First-principles data

| compound | symmetry | case | experiment | method | remark | highest optical phonon frequency at Γ [cm^-1] |
|---|---|---|---|---|---|---|
| SrZnSn | P6_3/mmc, no. 194 | - | - | PET-OMAD-S (machine-learned potential) | without LO-TO splitting | 197 |
| BaZnCd3 | I4mm, no. 107 | in the unit cell of BaZnIn3 | - | DFT (PBEsol) | without LO-TO splitting | 132 |
| MoPt3 | Pmmn, no. 59 | - | - | MEAM (force field) | without LO-TO splitting | 228 |
| Rb2TlKH4 | Cmmm, no. 65 | - | - | DFT (r2SCAN) | without LO-TO splitting | 810 |
| ZnCN2 | I-42d | at 2 GPa | - | DFT (r2SCAN) | without LO-TO splitting | 2126 |
| β-cristobalite SiO2 | I-42d | +4.5% biaxial strain in the (110) plane, other dimensions held | unstrained SiO2 (rutile (stishovite), P42/mnm): highest zone-centre phonon 967 cm⁻¹ (Raman scattering) | DFT (PBEsol) | without LO-TO splitting | 1126 |
| B5AlN4As2 | P3m1, no. 156 | - | - | PET-OMat-S (machine-learned potential) | without LO-TO splitting | 1039 |
| Sn3Ge8Pb | P3m1, no. 156 | (11-20) plane strained biaxially by -0.75% | - | DFT (PBEsol) | without LO-TO splitting | 255 |
| In7P5As2 | R3m, no. 160 | - | - | DFT (PBEsol) | without LO-TO splitting | 325 |
| Zr2SnSe3Te3 | P3m1, no. 156 | in the unit cell of Zr2TiSe3Te3 | - | r2SCAN+rVV10 | without LO-TO splitting | 257 |
| Ni2Al | Cmc2_1, no. 36 | pressure: 10 GPa | - | DFT (r2SCAN) | without LO-TO splitting | 404 |
| CdAlPSe | R3m, no. 160 | - | - | DFT (r2SCAN) | without LO-TO splitting | 404 |